Computed values

Within MACE-MPA-0+D3(BJ) (machine-learned potential), SnGeSSe3 (space group P21/m) (+1.5% biaxial strain in the (100) plane) is found to have a V/N of 23.4 Å3/atom.
Within HSE06+D3(BJ), Nb2Ta2S7Te (space group Pm) is found to have a V/N of 19.2 Å3/atom.
BaTaP2 (space group R-3m) was studied in r²SCAN+SOC, where its V/N equals 22.4 Å3/atom.
Ag2CaSiSSe3 (space group Cm) was studied in r²SCAN, where its V/N equals 25.4 Å3/atom.
ScPtCo2 (space group P4/mmm) (spins parallel) was studied in GGA-PBEsol, where its V/N equals 13.5 Å3/atom.
Within PET-MAD-S 1.6 (machine-learned potential), Rh3IrAl4 (space group P4/mmm) (at 2.5 GPa) is found to have a V/N of 13.1 Å3/atom.
Experiment gives Sr3V2O8 (R-3m) a volume of 14.10 Å³/atom (diffraction). Within GGA-PBEsol, Sr3V2O8 (strontium orthovanadate) (space group C2/m) (remark: doubtful: it relaxed to a cell whose proportions differ from the given one's by over 8%) is found to have a V/N of 13.9 Å3/atom.
Mn6NiBi2 (space group P-62m) was studied in r²SCAN (remark: not the ground state; doubtful: it relaxed to a cell whose proportions differ from the given one's by over 8%), where its V/N equals 19.1 Å3/atom.